GGA-PBE run on hexagonal WO₃ (space group P6/mmm) finished: shear modulus (Hill average) = 112.9 GPa, Young's modulus (Hill average) = 279.5 GPa, elastic constant C11 = 373.5 GPa, elastic constant C12 = 87.66 GPa, elastic constant C13 = 30.98 GPa
GGA-PBEsol run on SnO₂ (space group I4̄2d) finished: lowest optical phonon at the zone centre (negative if imaginary) = 109.7 cm⁻¹, mean electronic relative permittivity = 3.028, long-wavelength refractive index (mean over directions) = 1.740, birefringence (extraordinary less ordinary index) = 0.001 [experiment: SnO2 (P42/mnm): electronic permittivity = 4.1 (approximate value); SnO2 (cassiterite (rutile), P42/mnm): size of the birefringence = 0.097 (at 589 nm); SnO2 (tetragonal, P42/mnm): refractive index = 1.996 (at 589 nm)]
LDA run on SrMg2CaH8 (space group P-3m1) finished: volume = 15 Å³/atom
GGA-PBEsol run on HfGeO₄ (space group Pmn2₁) finished: volume = 18 Å³/atom [experiment: HfGeO4 (I41/a): volume = 10.34 Å³/atom (diffraction)]
GGA-PBEsol run on TaZrCN (space group P3m1), uniaxial [11̄00] strain of -2.4% finished: mean transverse strain = 0.554 %
r²SCAN run on ordered In₀.₅Ga₀.₅Se, two-dimensional (2D) nanosheet, isotropic in-plane strain of -0.75% (remark: doubtful) finished: ionization potential = 6.3 eV
PET-OMat-S (machine-learned potential) run on SrNiSi₂O₆ (space group C2/c) finished: shear modulus (Hill average) = 63.72 GPa, Young's modulus (Hill average) = 160.3 GPa, Poisson's ratio (Hill average) = 0.258, longitudinal speed of sound in a polycrystal = 6.828 km/s, transverse speed of sound in a polycrystal = 3.901 km/s, elastic Debye temperature = 566.3 K
GGA-PBE run on SbGa₄PAs₄ (space group Cm) finished: formation energy = -0.2 eV/atom
MACE-MPA-0 (machine-learned potential) run on rutile-type NiF₂, +1.6% (001) biaxial strain, out-of-plane dimension fixed (remark: without LO-TO splitting) finished: highest zone-center phonon = 452 cm-1
PET-OMat-S (machine-learned potential) run on CdGeP₂ (space group R3m), -1.5% isotropic strain within the (0001) plane finished: energy relative to the unstrained cell = 4.034 meV/atom, mean in-plane stress, positive in tension = -1.774 GPa
HSE06@PBE run on monoclinic Ga₂O₃, uniaxial [010] strain of +3% finished: calculated smallest direct gap = 3.512 eV [experiment: unstrained Ga2O3 (β, C2/m): smallest direct gap = 4.9 eV (ARPES)]
GGA-PBE run on Cd₂InPO₂ (space group I4/mmm) finished: formation energy = -0.5 eV/atom